Simulation summary

At the revTPSS level, Ca1 Ni3 Zn2 (space group P6/mmm) shows an electronic density of states near the Fermi level (within about 0.2 eV) of 0.564 states/eV per atom.
At the PBEsol level, Ba1 Ca1 S3 Sr1 (space group C2/m) shows a polycrystalline P-wave velocity of 5.031 km s⁻¹, a S-wave velocity of the polycrystalline material of 2.908 km s⁻¹ and a Debye temperature from elastic constants of 321.0 K.
At the PBEsol level, Ti1 Zn1 Zr4 (space group P4/mmm) (remark: without LO-TO splitting) shows a maximum zone-center phonon frequency (no LO-TO splitting) of 226 cm-1.
At the r²SCAN level, Ga1 O1 (space group Imm2) (ε_[010] = -1%, uniaxial) (remark: without LO-TO splitting) shows a maximum zone-center phonon frequency (no LO-TO splitting) of 644 cm-1.
According to HSE06, Rb4OBrI (space group I4mm) (on the lattice of K4OBrI) has a calculated E$_g$ of 1.93 eV.
According to PBEsol, O2 S5 Se1 Si4 (space group P1) has a formation enthalpy of -1.11 eV atom⁻¹.
At the PET-OMAD-S (machine-learned potential) level, ordered Ge$_{0.5}$Si$_{0.5}$O$_2$ (space group C222$_1$) shows a Voigt–Reuss–Hill shear modulus of 28.64 GPa, a polycrystalline Young's modulus (Hill) of 53.87 GPa, a highest Γ-point phonon frequency of the simulation cell of 1081 cm-1, a Poisson's ratio (Voigt–Reuss–Hill average) of -0.060, a polycrystalline P-wave velocity of 4.163 km s⁻¹ and a S-wave velocity of the polycrystalline material of 3.026 km s⁻¹.
According to MS-B86bl, Mo1 N4 Nb2 Ti1 (space group P3m1) has an electronic density of states near the Fermi level (within about 0.2 eV) of 0.412 states/eV per atom.
At the LDA level, Au1 Li1 Mo1 O4 (space group I-4) (remark: doubtful: it relaxed to a cell whose proportions differ from the given one's by over 8%; without LO-TO splitting) shows a maximum zone-center phonon frequency (no LO-TO splitting) of 858 cm-1.
According to r²SCAN, Ag1 F2 K1 (space group P6$_3$/mmc) has a calculated E$_g$ of 2.10 eV.
According to PBEsol, YGaN2 (space group R3m) has a volume of 14.5 Å3/atom.
According to HISS, Ag1 Fe1 O2 (space group I-42d) has a calculated direct band gap of 3.170 eV and a highest spin moment of any atom of 3.973 Bohr magnetons. In the lab, Ag1 Fe1 O2 (3-layer polytype, R-3m) shows an optical gap of 1.82 eV (powder, diffuse reflectance).
At the HSE06 level, Sn5C2Si3 (space group R3m) shows a volume of 22.9 Å3/atom.
According to LDA, Al2 Ge1 Se1 (space group I-42d) (+3% biaxial strain parallel to (001)) has a volume of 23.8 Å3/atom.
According to r²SCAN, Ga1 Si1 Ti1 (space group Cmcm) (-2.4% biaxial strain parallel to (001)) has a lattice constant a of 3.558 angstrom, a cell parameter along the b axis of 13.27 angstrom, a lattice constant c of 3.669 angstrom, a crystal density of 5.587 g/cm³, a mean nearest-neighbour distance of 2.539 angstrom and a minimum first-shell distance around Ga of 2.558 angstrom.
According to PBEsol, MgLa2HfO6 (space group R-3) has a m$_e$* of 2.19 m₀.
At the r²SCAN level, Li1 S2 Y1 (space group I4$_1$/amd) shows a highest Γ-point phonon frequency of the simulation cell of 293.3 cm-1.
According to HSE06, Mo1 Nb1 Si6 Ti1 (space group P2) (remark: doubtful: it includes the strain energy of another functional's geometry) has a formation enthalpy of -0.58 eV atom⁻¹.
According to optB88-vdW, Nb7 Ta2 (space group C2/m) (+2% equibiaxial strain in (100), other strain components zero) has an electronic density of states near the Fermi level (within about 0.2 eV) of 1.552 states/eV per atom.
At the HSE06+D3 level, C2 Cu1 N3 (space group Cmcm) (+2% biaxial strain parallel to (010)) shows a volume of 14.8 Å3/atom.
According to PBEsol, Br1 La3 O4 (space group P4/mmm) has a c$_{33}$ of 68.10 GPa, a c$_{44}$ of 2.56 GPa and a Poisson's ratio (Voigt–Reuss–Hill average) of 0.351.
According to HSE06, Ca1 La2 Zn1 (space group P4mm) (remark: doubtful: it includes the strain energy of another functional's geometry) has a formation enthalpy of -0.10 eV atom⁻¹.
At the HSE06 level, ordered CaS$_{0.5}$Se$_{0.5}$ (space group R-3m) (-0.75% biaxial strain parallel to (0001)) shows a calculated direct band gap of 3.947 eV.
At the SevenNet-l3i5+D3(BJ) (machine-learned potential) level, As2Se3 (space group P-3m1) (+1.6% biaxial strain in the (0001) plane) shows a volume of 23.5 Å3/atom. As measured, unstrained As2Se3 (P21/c) has a volume of 25.62 Å³/atom (diffraction).